Formula & Space group & Case & Theory & Atomic volume [A^3/atom] & lab value \\
\hline
MoP & I41md & - & r2SCAN & 14.4 & MoP (P-6m2): volume = 14.35 Å³/atom (diffraction) \\
GaRuSc & P-62m & - & r²SCAN+SOC & 16.2 & - \\
CaAl3 & Fm-3m & - & MS-B86bl & 20.9 & - \\
HfIn2Li2Zn & I4mm & - & PET-OMAD-S (machine-learned potential) & 17.6 & - \\
In3Zr4 & P6/mmm & - & HSE06 & 22.1 & - \\
InY5 & P4/mmm & - & optB88-vdW & 30.0 & - \\
BaHf2O6Pb & Cm & - & PBEsol & 15.6 & - \\
NaRhTe2 & P-3m1 & - & SCAN+rVV10 & 24.4 & - \\
AgS4Sn2Y & P2/m & - & r²SCAN+rVV10+SOC & 22.8 & - \\
S4Se4Sn2WZr & P-1 & - & r²SCAN+D3(BJ)-ATM & 24.5 & - \\
Cu2GaZn3 & P-4m2 & - & GAM & 17.5 & - \\
AgHfPd2 & P4/mmm & - & PET-OMat-S (machine-learned potential) & 17.1 & - \\
BaO5SiZr & C2/c & - & HSE06 & 14.3 & - \\
AgCuIn2Te4 & I-42m & -1% biaxial strain in the (001) plane & PBEsol & 31.0 & - \\
CoGe2IrLa & I-4m2 & - & N12 & 17.3 & - \\
AsPRh3 & I212121 & - & HISS & 14.1 & - \\
Hf4N2PSn & P-6m2 & - & HSE06 & 15.6 & - \\
ordered Ge0.25Si0.75 & I-42d & - & PBEsol & 20.6 & - \\
ordered Ba0.25Sr0.5Ca0.25Se0.75S0.25 & Pm & - & PBEsol & 29.3 & - \\
BPt6Y2 & Fm-3m & - & HSEsol & 15.8 & - \\
Al5Ru & P-3m1 & - & PBEsol & 15.4 & - \\
ordered Ga0.2Al0.8N & Immm & - & r2SCAN & 8.5 & - \\
BrLaO & P4/nmm & - & r²SCAN+D3(BJ)-ATM & 21.4 & volume = 21.07 Å³/atom (diffraction) \\
C2Ti3 & P-3m1 & - & PBEsol & 11.8 & - \\